crystal	space group	system	functional	result	lab value
hafnium iridium boride (HfIr$_3$B$_4$)	P6$_3$/m	-	r²SCAN	E$_{form}$ -0.56 eV per atom	-
Cr1 Cs4 P4 Si1	P$\bar{1}$	-	r2SCAN+rVV10	magnetic moment 0.00 μ_B/atom	-
potassium manganese telluride (KMnTe$_2$)	I$\bar{4}$m2	-	r2SCAN+rVV10	site magnetic moment (max.) 4.12 Bohr magnetons; magnetisation μ$_{0M}$ 0.36 T; spin polarization ratio at the Fermi energy (absolute value) 100 %; energy gain of the FM state over the most stable alternative spin configuration 30 meV per magnetic atom	-
strontium osmium oxide (Sr$_2$OsO$_6$)	Fm$\bar{3}$m	-	GGA-PBE	E$_{form}$ -1.84 eV per atom	-
cesium tantalum sulfide (CsTaS$_3$)	Cmc2$_1$	-	r2SCAN+rVV10	mass density 4.88 g/cm³; E$_{hull}$ (compound itself excluded from the hull) -42 meV/atom; cohesion energy 5.04 eV per atom	-
BZO (BaZrO$_3$)	Imma	-	HSE	calculated lowest direct bandgap 4.74 eV	BaZrO3 (cubic perovskite, Pm-3m): smallest direct gap = 4.86 eV (UV-visible transmittance)
breithauptite (NiSb)	P63/mmc	-	r²SCAN	mass density 8.75 g/cm³; E$_{hull}$ (compound itself excluded from the hull) -76 meV/atom; cohesion energy 3.85 eV per atom; density of states at the Fermi level 0.43 per eV per atom	density = 8.74 g/cm³ (hexagonal, 298 K)
copper iron sulfide (CuFe$_4$S$_4$)	Pmm2	compare: mixture	BEEF-vdW	E$_f$ (BEEF-vdW) -0.293 eV per atom; BEEF-vdW ensemble standard deviation of the formation energy 0.088 eV per atom; ensemble spread of the energy of decomposition into competing phases 31 meV/atom; fraction of ensemble samples in which its formation from the competing phases is energetically favourable 0.0 %	-
strontium copper chromium fluoride (SrCuCrF$_7$)	Imma	-	HSE	calculated lowest direct bandgap 4.30 eV	-
FeF3	R3	-	r2SCAN+U	E$_{form}$ -2.61 eV per atom	FeF3 (R-3c): formation enthalpy = -2.7 eV/atom (298 K)
CaB2O4	C2/c	-	r²SCAN	E$_{form}$ -2.91 eV per atom	CaB2O4 (Pbcn): formation enthalpy = -2031 kJ/mol (298 K)
Cu3CrF12	R-3	-	r2SCAN+U	E$_{form}$ -2.01 eV per atom	-
Tl2WO4	Fd-3m	-	r²SCAN	E$_{form}$ -1.72 eV per atom	Tl2WO4 (phase not stated): formation enthalpy = -1159 kJ/mol (298 K)
silver mercury iodide (Ag$_2$HgI$_4$)	I$\bar{4}$	-	the RPA on the volume (on PBEsol's orbitals)	V$_{RPA}$ 36.31 Å³ per atom	volume = 36.01 Å³/atom (diffraction)
La4BiO4I	P4/mmm	-	r2SCAN+rVV10	E$_{form}$ -3.09 eV per atom	-
nickel manganese selenide (Ni$_2$MnSe$_3$)	P6$_3$/mmc	-	r2SCAN+rVV10	mass density 6.67 g/cm³; E$_{hull}$ (compound itself excluded from the hull) 5 meV/atom; cohesion energy 4.11 eV per atom	-
cadmium diarsenide (CdAs$_2$)	I4$_1$22	-	HSE	calculated lowest direct bandgap 1.49 eV	-
cesium chromium titanium oxide (Cs$_2$Cr$_3$TiO$_{12}$)	R32	-	r²SCAN	E$_{form}$ -2.16 eV per atom	-
RbK3S2	P-4m2	-	HSE	magnetic moment 0.00 μ_B/atom	-
bismuth vanadium telluride (Bi$_2$VTe$_4$)	R$\bar{3}$m	-	r2SCAN+rVV10	E$_{form}$ -0.33 eV per atom	-
infinite-layer SrFeO$_2$	-	-	GGA-PBE	E$_{form}$ -1.92 eV per atom	-
sodium tin telluride (Na$_2$SnTe$_2$)	P$\bar{3}$m1	-	HSEsol	volume 31.1 Å³ per atom	-
chromium iridium oxide (Cr$_3$Ir$_4$O$_{14}$)	Pnnm	-	r2SCAN+U	volume 10.3 Å³ per atom	-
12R-Ba$_4$ZrRu$_3$O$_{12}$	-	-	r²SCAN	volume 14.0 Å³ per atom	-
O2 Sb2 Se3 Sr2	C2/m	-	HSE	calculated E$_g$ 1.16 eV	O2 Sb2 Se3 Sr2 (P21/c): band gap = 1.72 eV (powder, diffuse reflectance)
cesium cobalt gold fluoride (Cs$_2$CoAuF$_6$)	I4/mmm	-	r2SCAN+U	calculated lowest direct bandgap 0.71 eV	-
K2Ti5O8N2	C2/m	-	r2SCAN+rVV10	E$_{form}$ -2.81 eV per atom	-
sodium nickel cobalt oxide (Na$_2$Ni$_5$Co$_2$O$_{14}$)	C2	-	r2SCAN+rVV10	magnetic moment 0.00 μ_B/atom	-
Nd3SbO7	Cmcm	-	r2SCANh	mass density 6.92 g/cm³; E$_{hull}$ (compound itself excluded from the hull) -70 meV/atom	-
PdCrO2	R-3m	-	r²SCAN	E$_{form}$ -1.69 eV per atom	-
Y2Pt3Si	P-1	-	r²SCAN	volume 19.2 Å³ per atom	-
potassium thallium lead bromide (KTlPbBr$_4$)	Imma	-	r²SCAN	volume 41.8 Å³ per atom	-